Calculated properties

According to r²SCAN, Ti2AlC MAX phase [P63/mmc] has an enthalpy of formation of -0.83 eV atom⁻¹.

As measured, unstrained Nb3Sn (Pm-3n) has a volume of 18.33 Å³/atom (diffraction). At the PET-OMAD-S (machine-learned potential) level, A15 Nb3Sn [Pm-3n] (+1.5% biaxial strain in the (001) plane) shows a mean atomic volume of 18.5 A^3/atom.